Simulation summary

Task: estimate the r2SCAN meta-GGA result for Ca2PtAuP2 (space group P-6m2) (+3% biaxial strain in the (001) plane) (remark: without LO-TO splitting).
Answer: highest zone-center phonon 301 cm-1

Task: estimate the r2SCAN meta-GGA result for BAlPSb (space group R3m) (remark: without LO-TO splitting).
Answer: highest zone-center phonon 669 cm-1

Task: estimate the r2SCAN meta-GGA result for Mg<sub>2</sub>BN<sub>2</sub>Br (space group C2/c) (2 GPa) (remark: without LO-TO splitting).
Answer: highest zone-center phonon 1780 cm-1

Task: estimate the HSE06 hybrid DFT result for Cd<sub>6</sub>HfO<sub>8</sub> (space group Fm-3m) (remark: without LO-TO splitting).
Answer: highest zone-center phonon 610 cm-1

Q: What does DFT (PBEsol) give for TaTiN<sub>2</sub> (space group Pmn2<sub>1</sub>) (remark: without LO-TO splitting)?
A: The highest zone-center phonon is 627 cm-1.

Q: What does SevenNet-l3i5 (machine-learned potential) give for Zn<sub>2</sub>Si<sub>2</sub>P<sub>3</sub>Sb (space group C2) (remark: without LO-TO splitting)?
A: The highest zone-center phonon is 407 cm-1.

Task: estimate the PET-MAD-S 1.6+D3(BJ) (machine-learned potential) result for H<sub>6</sub>O<sub>2</sub>ICl (space group R3m) (remark: without LO-TO splitting).
Answer: highest zone-center phonon 3014 cm-1

Task: estimate the PET-OMAD-S (machine-learned potential) result for CsAlSe<sub>2</sub> (space group C2/c) (remark: without LO-TO splitting).
Answer: highest zone-center phonon 434 cm-1

Task: estimate the DFT (PBEsol) result for cubic BaZrO<sub>3</sub> (remark: without LO-TO splitting).
Answer: highest zone-center phonon 502 cm-1
In the lab, BaZrO3 (Pm-3m) shows a highest zone-centre phonon of 516 cm⁻¹ (cubic perovskite, single crystal, infrared reflectivity with Kramers-Kronig analysis).

Task: estimate the HSE06 hybrid DFT result for VNi5 (space group F-43m) (remark: without LO-TO splitting).
Answer: highest zone-center phonon 482 cm-1

Q: What does r2SCAN meta-GGA give for Sr<sub>4</sub>SbCl<sub>5</sub> (space group Immm) (remark: without LO-TO splitting)?
A: The highest zone-center phonon is 200 cm-1.

Q: What does GFN1-xTB (tight binding) give for Al5As4Sb (space group I-4m2) (remark: without LO-TO splitting)?
A: The highest zone-center phonon is 387 cm-1.

Task: estimate the SevenNet-0+D3(BJ) (machine-learned potential) result for LuGa<sub>2</sub>N<sub>3</sub> (space group Imm2) (constrained to the LuAl<sub>2</sub>N<sub>3</sub> lattice) (remark: without LO-TO splitting).
Answer: highest zone-center phonon 665 cm-1

Task: estimate the r2SCAN meta-GGA result for NiSi<sub>2</sub> (space group Pnnm) (constrained to the PtSi<sub>2</sub> lattice) (remark: without LO-TO splitting).
Answer: highest zone-center phonon 354 cm-1

Task: estimate the DFT (PBEsol) result for ScPS (space group P4/nmm) (on the lattice of ScAsS) (remark: without LO-TO splitting).
Answer: highest zone-center phonon 261 cm-1

Q: What does PET-OMat-S+D3(BJ) (machine-learned potential) give for wurtzite CdS (space group P63mc) (+1.5% shear strain between [0001] and [1-100]) (remark: without LO-TO splitting)?
A: The highest zone-center phonon is 297 cm-1.
Experimentally, CdS (F-43m) has a highest zone-centre phonon of 246 cm⁻¹ (film, 4.1 nm, 100 K, in situ resonant Raman).

Q: What does PET-OMat-S (machine-learned potential) give for FeSnF6 (space group R-3) (remark: without LO-TO splitting)?
A: The highest zone-center phonon is 562 cm-1.

Task: estimate the PET-OMAD-S (machine-learned potential) result for CsCdBiCl<sub>6</sub> (space group P312) (constrained to the TlCdBiCl<sub>6</sub> lattice) (remark: without LO-TO splitting).
Answer: highest zone-center phonon 258 cm-1

Q: What does DFT (PBEsol) give for TiO<sub>2</sub> (space group Pna2<sub>1</sub>) (constrained to the GeO<sub>2</sub> lattice) (remark: without LO-TO splitting)?
A: The highest zone-center phonon is 910 cm-1.
As measured, unstrained TiO2 (rutile, P42/mnm) has a highest zone-centre phonon of 826 cm⁻¹ (single crystal, B2g mode).

Q: What does DFT (PBEsol) give for BaInGa<sub>3</sub> (space group I-4m2) (biaxially strained by +1% in the (001) plane) (remark: without LO-TO splitting)?
A: The highest zone-center phonon is 204 cm-1.

Q: What does HSE06 hybrid DFT give for BaCaGeBi (space group Pmmm) (on the lattice of BaCaSnBi) (remark: without LO-TO splitting)?
A: The highest zone-center phonon is 139 cm-1.

Q: What does HSE06 hybrid DFT give for chalcopyrite CdSiAs<sub>2</sub> ([110]–[001] shear strain: +4.5%) (remark: without LO-TO splitting)?
A: The highest zone-center phonon is 399 cm-1.

Q: What does PET-OMat-S (machine-learned potential) give for YSc<sub>2</sub>AlN<sub>4</sub> (space group R-3m) (biaxially strained by +0.8% in the (10-10) plane) (remark: without LO-TO splitting)?
A: The highest zone-center phonon is 640 cm-1.

Task: estimate the HSE06 hybrid DFT result for Ti2Ag3 (space group C2/m) (remark: without LO-TO splitting).
Answer: highest zone-center phonon 223 cm-1

Task: estimate the HSE06 hybrid DFT result for Zn<sub>2</sub>Sc<sub>6</sub>O (space group Fm-3m) (constrained to the Mg<sub>2</sub>Sc<sub>6</sub>O lattice) (remark: without LO-TO splitting).
Answer: highest zone-center phonon 338 cm-1

Q: What does HSE06 hybrid DFT give for BaPdCdGa (space group R3m) (+2% uniaxial strain along [0001]) (remark: without LO-TO splitting)?
A: The highest zone-center phonon is 162 cm-1.

Q: What does GFN1-xTB (tight binding) give for hcp Ti (remark: without LO-TO splitting)?
A: The highest zone-center phonon is 307 cm-1.

Task: estimate the PET-OMAD-S (machine-learned potential) result for Sc3In2AlN6 (space group P-3m1) (remark: without LO-TO splitting).
Answer: highest zone-center phonon 641 cm-1

Q: What does DFT (PBEsol) give for FeBi2 (space group Pnnm) (remark: doubtful: it relaxed to a cell whose proportions differ from the given one's by over 8%; without LO-TO splitting)?
A: The highest zone-center phonon is 242 cm-1.

Q: What does HSE06 hybrid DFT give for BaZrV<sub>2</sub>O<sub>8</sub> (space group P-3m1) (remark: without LO-TO splitting)?
A: The highest zone-center phonon is 1004 cm-1.

Q: What does DFT (PBEsol) give for InGaAl4P6 (space group P3m1) (-3% equibiaxial strain in (0001)) (remark: without LO-TO splitting)?
A: The highest zone-center phonon is 486 cm-1.

Task: estimate the GAM result for In<sub>2</sub>GaAlP<sub>4</sub> (space group P3m1) (remark: without LO-TO splitting).
Answer: highest zone-center phonon 430 cm-1